Computed values

Crystal; Space group; Case; experiment; Theory; Remark; Result
VFeCoIn; F-43m; -; -; LDA; not the ground state; ΔEf 0.0 eV atom⁻¹
O6 V2 Zn1; Amm2; -; O6 V2 Zn1 (monoclinic ambient phase, C2/m): bulk modulus 129 GPa (300 K, high-pressure synchrotron powder XRD); MACE-MPA-0 (machine-learned potential); -; bulk elastic modulus 62 GPa
CsRbBi2F8; C2; -; -; HSE06; -; computed direct gap Eg,dir 6.103 eV
Fe5Ni; P4/mmm; +3% uniaxial strain along [001]; -; HISS; "not the ground state; doubtful: the cell isn't fully relaxed"; computed band gap 0.0 eV
Hf2 Se4 Te2 W1; P3m1; -; -; r2SCAN+rVV10; without LO-TO splitting; maximum zone-center phonon frequency (no LO-TO splitting) 236 cm⁻¹
Ag3 Rb1 Te2; P-3m1; -; Ag3 Rb1 Te2 (C2/m): volume 28.47 Å³/atom (diffraction); MACE-MPA-0 (machine-learned potential); doubtful: it relaxed to a cell whose proportions differ from the given one's by over 8%; volume 38 Å^3/atom
Al2 Co3 Cu1; P4mm; -1.5% biaxial strain in the (001) plane; -; PBEsol; -; magnetic moment per atom 0.4 μB/atom
S4 Sn1 Zn2; I-4; -; -; HSE06; -; electron effective mass m* 0.24 m_e
Mg2 N2 Ni1; Fmmm; -; -; SevenNet-l3i5 (machine-learned potential); -; volume 12 Å^3/atom
Cu1 Mg1 Pt1 Tl1; F-43m; -; -; MS2; -; "DOS near EF (about ±0.2 eV) 0.305 states/eV per atom; average vF 11.04 10⁵ m/s"
K1 Li2 P1 S4; I-42m; -; -; SevenNet-0 (machine-learned potential); -; lowest ω_opt(Γ) (< 0 if imaginary) 72.32 cm⁻¹
scheelite-type SrMoO4; I41/a; +0.75% biaxial strain in the (001) plane; unstrained SrMoO4 (I41/a): refractive index 1.91 (at 589 nm); PBEsol; -; "lowest ω_opt(Γ) (< 0 if imaginary) 93.22 cm⁻¹; mean high-frequency relative permittivity 3.727; directionally averaged long-wavelength refractive index 1.931; birefringence (ne − no) 0.005"
Au1 Cd2 Ni1; R3m; -; -; PBEsol; -; "c13 83.39 GPa; c33 141.4 GPa; c44 20.97 GPa; Poisson's ratio from the Hill-averaged bulk and shear moduli 0.409; longitudinal acoustic velocity (polycrystalline average) 3.339 km/s; transverse wave speed cT in a polycrystalline solid 1.311 km/s"
Au1 Mg1 Pd1 Y1; F-43m; -; -; r2SCAN; -; bulk elastic modulus 94 GPa
Mn1 Te1; Cmc21; -; -; PBE0-1/3; -; magnetic moment per atom 0.0 μB/atom
Ca2 Cd1 I6; P-31m; -; -; rVV10; -; "c44 6.24 GPa; Poisson's ratio from the Hill-averaged bulk and shear moduli 0.294"
Al2 S4 Sr1; I422; -; -; HISS; -; volume 23 Å^3/atom
Au1 Cu1 Ge1 Hg1 S4; I-4; -; -; PET-OMAD-S (machine-learned potential); -; ΔEf -0.2 eV atom⁻¹
C6 Ge1 Si5; P3m1; -; -; r2SCAN+D3(BJ); -; ΔEf -0.3 eV atom⁻¹
orthorhombic CuGeO3; -; -; volume 11.98 Å³/atom (diffraction); r2SCAN+D3(BJ); not the ground state; volume 12 Å^3/atom
Nb2 Se3 Te1; P-6m2; -; -; LDA; -; volume 22 Å^3/atom
Al1 Ir1 Mn1 Ta1; F-43m; +1.5% uniaxial strain along [111], other dimensions held; -; r2SCAN; -; lowest ω_opt(Γ) (< 0 if imaginary) 165.1 cm⁻¹
Ag1 B1 Hg2 Se4; I-4; -0.8% biaxial strain in the (001) plane; -; MACE-MPA-0 (machine-learned potential); -; lowest ω_opt(Γ) (< 0 if imaginary) 24.46 cm⁻¹
Ga2 Pd4 Sc1 Zr1; P-6m2; -; -; r2SCAN; -; "a-axis lattice constant 4.281 Å; unit cell dimension c 8.575 Å; crystal density 8.558 g/cm^3; average nearest-neighbor distance ⟨dNN⟩ 2.642 Å"